DFT results

Within r2SCAN+rVV10, orthorhombic CsKPb$_{2}$Cl$_{6}$ [Amm2, no. 38] is found to have a volume of 33.8 Å³ per atom.

Within HSE, pyrochlore Lu$_{2}$Mn$_{2}$O$_{7}$ is found to have a volume of 10.7 Å³ per atom.

Within r2SCAN+rVV10, Bi2In2Te5 [P-3m1] is found to have a volume of 32.7 Å³ per atom.

CrB-type NdGa was studied in GGA-PBEsol, where its volume equals 25.2 Å³ per atom. Experimentally, it has a volume of 26.04 Å³/atom (diffraction).

Within r2SCAN+U, VO$_{2}$(M1) is found to have a volume of 9.8 Å³ per atom. When it is measured, the volume is 9.79 Å³/atom (diffraction).

Within r2SCAN+rVV10, tetragonal Ag$_{8}$Se [I4/mmm, no. 139] is found to have a volume of 17.4 Å³ per atom.

Within r²SCAN, monoclinic Sr$_{5}$Zn$_{6}$As$_{8}$ [C2/m, no. 12] is found to have a volume of 23.6 Å³ per atom.

Within revTPSS, trigonal Sc$_{2}$Zr$_{3}$N$_{4}$ [P$\bar{3}$m1, no. 164] is found to have a volume of 13.1 Å³ per atom.

YAgTe2 [C2/m] was studied in r2SCAN+rVV10, where its volume equals 30.4 Å³ per atom.

rhombohedral ordered Zr$_{0.25}$Ti$_{0.75}$N [R$\bar{3}$m, no. 166] was studied in r²SCAN, where its volume equals 10.1 Å³ per atom.

Within r²SCAN, ScNiC2 [P4/nmm] is found to have a volume of 10.2 Å³ per atom.

tetragonal ordered Hf$_{0.5}$Zr$_{0.5}$C [P4/mmm, no. 123] was studied in r²SCAN, where its volume equals 12.8 Å³ per atom.

K2Nb3Cl9 [C2/m] was studied in r2SCAN+rVV10, where its volume equals 24.8 Å³ per atom.

Within r2SCAN+rVV10, tetragonal Rh$_{2}$Se$_{9}$Cl$_{6}$ [I4$_{1}$/a, no. 88] is found to have a volume of 25.8 Å³ per atom. In the lab, Rh2Se9Cl6 (I41/a) shows a volume of 25.97 Å³/atom (297 K, diffraction).

Within r²SCAN, monoclinic V$_{16}$PSe$_{15}$ [Cm, no. 8] is found to have a volume of 18.2 Å³ per atom.

tetragonal La$_{2}$PtO$_{4}$ [I4/mmm, no. 139] (no spin) was studied in r²SCAN, where its volume equals 15.0 Å³ per atom.